{"compound": "La4SbSe2S", "space_group": "Imma", "system": "(110)-oriented surface, 9.1 Å thick layer", "method": "HSE06", "theoretical Eg [eV]": 0.00}
{"compound": "GaAl3P2Sb2", "space_group": "Cm", "method": "HISS", "theoretical Eg [eV]": 1.56}
{"compound": "GaAl4P4As", "space_group": "Cm", "system": "(010)-oriented surface, 7.8 Å thick layer", "method": "HSE06", "theoretical Eg [eV]": 2.02}
{"compound": "VSe2", "space_group": "Cmce", "method": "LDA", "theoretical Eg [eV]": 0.00}
{"compound": "Sc6NiZn5", "space_group": "Cmmm", "system": "(010)-oriented surface, 20.8 Å thick layer", "method": "PBEsol", "theoretical Eg [eV]": 0.00}
{"compound": "NaBGeO4", "space_group": "I-4", "system": "(100)-oriented surface, 7.2 Å thick layer", "method": "HSE06", "theoretical Eg [eV]": 4.44}
{"compound": "Pd3Au2In2Sn", "space_group": "R3m", "system": "(11-20)-oriented surface, 8.8 Å thick layer", "method": "HSE06", "theoretical Eg [eV]": 0.00}
{"compound": "Mg5Pd4Sn", "space_group": "P4/mmm", "method": "PBEsol", "theoretical Eg [eV]": 0.00}
{"compound": "Cs2RhF4Cl2", "space_group": "I4/mmm", "system": "(100)-oriented surface, 6.9 Å thick layer", "method": "HSE06", "theoretical Eg [eV]": 2.29}
{"compound": "LiAgCuPS4", "space_group": "Aem2", "method": "sX-LDA", "theoretical Eg [eV]": 2.77}
{"compound": "RuRh2Co2Al5", "space_group": "Cm", "system": "(010)-oriented surface, 6.2 Å thick layer", "method": "r2SCAN+rVV10", "theoretical Eg [eV]": 0.00}
{"compound": "CrIr8", "space_group": "I4/mmm", "method": "MGGAC", "theoretical Eg [eV]": 0.00}
{"compound": "AgCd2AlS4", "space_group": "I-42m", "system": "(100)-oriented surface, 14.3 Å thick layer", "method": "vdW-DF2", "theoretical Eg [eV]": 1.05}
{"compound": "HgZn2Te3", "space_group": "Imm2", "system": "(010)-oriented surface, 19.7 Å thick layer", "method": "SCAN", "theoretical Eg [eV]": 0.92}
{"compound": "CaSnN2", "space_group": "R-3m", "method": "r2SCAN", "theoretical Eg [eV]": 2.13, "lab value": "band gap 2.3 eV (UV-vis diffuse reflectance)"}
{"compound": "Si4CSn3", "space_group": "P-4m2", "method": "PBEsol", "theoretical Eg [eV]": 0.00}